Calculated properties

## Ag$_2$RbPS$_4$ [I$\bar{4}$2m, #121]
SOGGA results
calculated band-gap energy: 1.16 eV

## ZnGeO$_3$ [R$\bar{3}$, #148], on the lattice of ZnHfO3
HSE06 hybrid DFT results
calculated band-gap energy: 2.66 eV

## TaRuRh$_2$ [P4/mmm, #123]
HSE06 hybrid DFT results
calculated band-gap energy: 0.00 eV

## MgZr$_3$Au$_2$NiAl$_2$ [Amm2, #38]
HSE06 hybrid DFT results
calculated band-gap energy: 0.00 eV

## AgBi$_2$AsS$_2$ [I$\bar{4}$m2, #119], at 1 GPa
r2SCAN meta-GGA results
calculated band-gap energy: 0.00 eV

## MgYAlGe$_2$ [P3m1, #156]
HSE06 hybrid DFT results
calculated band-gap energy: 0.00 eV

## Al$_2$SeSCl$_2$ [P$\bar{1}$, #2]
HSE06+D3 results
calculated band-gap energy: 4.75 eV

## Ta$_2$O$_5$ [Cmmm, #65], at 1.5 GPa
B3PW91 results
calculated band-gap energy: 3.88 eV
observed: Ta2O5 (Amm2) at ambient pressure: band gap = 4.0 eV (powder, diffuse reflectance)

## alpha-MgCl2 [R-3m], +3.6% shear strain between [1-100] and [11-20]
r2SCAN+D4 results
calculated band-gap energy: 6.45 eV
observed: unstrained MgCl2 (R-3m): band gap = 7.5 eV (estimated from Cl K X-ray emission and absorption spectra)

## YPtAs [P$\bar{6}$m2, #187]
rSCAN results
calculated band-gap energy: 0.00 eV

## K$_2$SrCdNiS$_4$ [Cm, #8]
HSE06 hybrid DFT results
remark: doubtful
calculated band-gap energy: 1.56 eV

## NiC$_2$N$_2$SeS [Cm, #8], +3% uniaxial strain along [010]
r2SCAN meta-GGA results
calculated band-gap energy: 1.17 eV

## Ga$_4$NP$_2$Sb [P3m1, #156], +1% uniaxial strain along [1-100]
r2SCAN meta-GGA results
calculated band-gap energy: 0.00 eV

## ordered Ge$_{0.25}$Si$_{0.75}$C [P$\bar{4}$m2, #115], -3% uniaxial strain along [001]
HISS results
calculated band-gap energy: 2.59 eV

## Hf4N [Pm-3m], -2.25% uniaxial strain along [001]
HSE06 hybrid DFT results
calculated band-gap energy: 0.00 eV

## delta-AuSn [P6$_3$/mmc, #194], +2% uniaxial strain along [1-100]
HSE06 hybrid DFT results
calculated band-gap energy: 0.00 eV
observed: unstrained AuSn (B8_1, P63/mmc): band gap = 0 eV (a metal, no gap)